Simulation summary

## Ca$_2$ScPd$_3$, (101) film, ~10 Å thick, indexed on the ordered crystal's axes, outermost Ca replaced by Li
HSE06 results
calculated band gap: 0.0 eV

## Ag$_2$RhI$_6$ (R$\bar{3}$, #148)
rVV10 results
calculated band gap: 0.0 eV

## Mg$_2$LaZn$_2$, (100) film, ~9 Å thick, indexed on the ordered crystal's axes, outermost La replaced by Y
HSE06 results
calculated band gap: 0.0 eV

## LiTlZnSe$_2$ (C2/m, #12), (010) slab, film 8.3 angstroms in thickness
HSE12+SOC results
calculated band gap: 2.8 eV

## Hf$_2$WTiO$_8$ (Cmm2, #35), (100) slab, film 10.0 angstroms in thickness
HISS results
remark: doubtful
calculated band gap: 2.0 eV

## K$_2$PdTe$_2$ (Immm, #71)
HSE06 results
calculated band gap: 0.9 eV

## BaCrO$_4$ (I4$_1$/amd, #141)
HSE06 results
calculated band gap: 4.0 eV
measured: BaCrO4 (Pnma): optical gap = 2.63 eV (at an unstated temperature)

## CsPbAs (R3m), (010) surface, 10.9 Å film
LDA results
calculated band gap: 0.6 eV

## Nb$_5$AlSn$_2$ (I4/mcm, #140)
HISS results
calculated band gap: 0.0 eV

## Sc$_2$PBi (P6$_3$/mmc, #194), (11$\bar{2}$0) slab, film 3.8 angstroms in thickness
HSE06 results
calculated band gap: 1.4 eV

## Ti$_3$Sb (I4/mcm, #140)
HSE03 results
calculated band gap: 0.0 eV
measured: Ti3Sb (phase not stated): band gap = 0 eV (a metal, no gap)

## double perovskite Sr$_2$YSbO$_6$, (010) slab, film 11.7 angstroms in thickness
HISS+SOC results
calculated band gap: 4.6 eV

## ZnSiO$_3$ (R3m, #160), (11$\bar{2}$0) slab, film 11.0 angstroms in thickness
PBEsol+D3(BJ) results
calculated band gap: 2.8 eV

## Ba$_3$Pd$_4$Zn$_4$ (I$\bar{4}$3m, #217), (001) slab, film 7.9 angstroms in thickness
PBEsol results
calculated band gap: 0.0 eV

## Ba$_2$RhNi (R3m, #160), (11$\bar{2}$0) slab, film 4.2 angstroms in thickness
HISS results
calculated band gap: 0.0 eV

## HgGe$_2$S$_2$ (R$\bar{3}$m, #166)
HSEsol results
calculated band gap: 0.6 eV